DFT results

## Na₅H₄F (R3̄m), -0.5% biaxial strain in the (0001) plane
vdW-DF results
average electron effective mass: 0.53 m₀

## Sr₂CrTaO₆ (P4/mcc)
r²SCANh results
remark: not the ground state
net spin moment: 0.30 μ_B/atom

## PbMoF₆ (Fm3̄m)
LDA results
heat of formation: -2.56 eV atom⁻¹

## NbMoSe5 (P21/m)
rev-vdW-DF2 results
DOS within ~0.4 eV of EF: 0.277 states/eV per atom

## α-B
HSE06 results
a-axis lattice constant: 4.877 Å
c-axis lattice parameter: 12.50 Å
theoretical density: 2.510 g/cm^3
avg. NN distance rNN: 1.717 Å
minimum first-shell coordination distance d_min of B: 1.665 Å
d_max from B to its first coordination shell: 1.999 Å
measured: a = 4.917, c = 12.593 Å (alpha, rhombohedral, single crystal, 300 K, hexagonal setting, single-crystal X-ray diffraction); B (phase not stated): density = 2.34 g/cm³ (at STP)

## CsZn₄P₂As (P4/mmm)
r2SCAN results
Hill shear modulus: 26.47 GPa
Young's modulus (Voigt–Reuss–Hill average): 65.71 GPa
c11: 109.0 GPa
c12: 15.12 GPa
c13: 20.79 GPa

## YCo₅ (P6/mmm), -1% uniaxial strain along [11-20]
AM05 results
net spin moment: 1.13 μ_B/atom
measured: unstrained YCo5 (P6/mmm): saturation moment per atom = 1.38 μB (average per Co atom)

## TiWCSi (R3m), +2.4% biaxial strain in the (0001) plane, other dimensions held
PBEsol results
DOS within ~0.2 eV of EF: 0.716 states/eV per atom
avg. Fermi velocity vF: 3.794 10⁵ m/s
total energy per atom referenced to zero strain: 17.52 meV/atom
mean biaxial stress (tension positive): 8.796 GPa

## Pt3Mn4 (R3)
r2SCAN results
remark: not the ground state
volume: 15.2 A^3/atom

## SrPd2Si2 (P4/nmm), +1.12% shear strain between [001] and [110]
PBEsol results
DOS within ~0.2 eV of EF: 0.456 states/eV per atom
total energy per atom referenced to zero strain: 0.403 meV/atom
shear stress: 0.643 GPa

## C₅H₅NSe₃ (P1̄), on the lattice of C5H5NTe3
r²SCAN+D3(BJ) results
lowest zone-center optical phonon frequency (negative if imaginary): 27.06 cm-1

## LaAlO (P4/nmm)
MACE-MPA-0 (machine-learned potential) results
c11: 92.21 GPa
c12: 30.21 GPa
c13: 32.34 GPa
c33: 116.6 GPa
c44: -2.37 GPa

## CaAg₂S₂ (P3̄m1), at 20 GPa
r²SCAN+rVV10 results
volume: 16.9 A^3/atom

## Ni₂Se (Cmcm), -2% uniaxial strain along [001]
r²SCAN+rVV10 results
d_max from Ni to its first coordination shell: 2.518 Å
mean strain normal to the load axis: 0.667 %

## Si₂C₃ (Imma), +0.8% biaxial strain in the (010) plane
MS1 results
remark: doubtful: the k-mesh, or the interpolation on it, may be too coarse
DOS within ~0.2 eV of EF: 0.197 states/eV per atom

## Ru₂PO₅ (I4₁/amd)
PBEsol results
remark: doubtful
optical reflectivity at a wavelength of 589 nm: 36.11 %
refractive index n (λ = 589 nm): 2.764